We ran DFT (PBEsol) on SnSi₂O₆ (C222, #21) (+2% uniaxial strain along [010]) and found that its mean atomic volume is 16 Å3/atom.
We ran MACE-MPA-0 (machine-learned potential) on Zn3InScO6 (R3m) and found that its lowest q = 0 optical phonon frequency ν_opt (minus sign if imaginary) is 53.59 cm⁻¹.
We ran PET-OMat-S (machine-learned potential) on CrMnNi₂As₂ (P6̄2m, #189) (+1.5% biaxial strain in the (0001) plane) and found that its energy difference ΔE with respect to the unstrained lattice is 2.221 meV/atom and its average in-plane normal stress (+ tensile, − compressive) is 1.607 GPa.
We ran r2SCAN meta-GGA on TaVN₂ (P6̄m2, #187) (-2% biaxial strain in the (0001) plane) and found that its relative change in the (0001) interplanar spacing is 0.662 %.
When tistarite (dititanium trioxide) (-1% uniaxial strain along [11-20]) is calculated with PET-OMat-S (machine-learned potential), the mean atomic volume is 11 Å3/atom. Measurements on unstrained Ti2O3 (R-3c) find a volume of 10.53 Å³/atom (diffraction).
When hafnium titanate (I4̄m2, #119) is calculated with PET-MAD-S 1.6 (machine-learned potential), the mean atomic volume is 13 Å3/atom.
We ran DFT (PBEsol) on NaFeP₂S₇ (C2, #5) (remark: doubtful: it includes the strain energy of another functional's geometry) and found that its formation energy per atom is -0.4 eV/atom.
When TaWN₂ (P6̄m2, #187) (on the lattice of TaNbN2) is calculated with DFT (PBEsol), the theoretical VBM–CBM gap is 0.0 eV.
We ran MACE-MPA-0 (machine-learned potential) on KLaHf₂O₆ (Amm2, #38) and found that its lowest q = 0 optical phonon frequency ν_opt (minus sign if imaginary) is -30.81 cm⁻¹.
When Ta₄TeSe₇ (P3m1, #156) is calculated with PBE+D3(BJ), the formation energy per atom is -0.7 eV/atom.
When Pt2Bi3P (P21) is calculated with revTPSS, the density of electronic states g(E) within roughly 0.4 eV on either side of the Fermi level is 0.352 states/eV per atom.
When CaHfPd₄P₄ (C2/m, #12) (+2% uniaxial strain along [010], other dimensions held) is calculated with DFT (PBE), the mean nearest-neighbor separation is 2.433 Å, the shortest Pd–neighbor distance in the first coordination shell is 2.350 Å and the longest Pd bond length in the first coordination shell is 3.044 Å.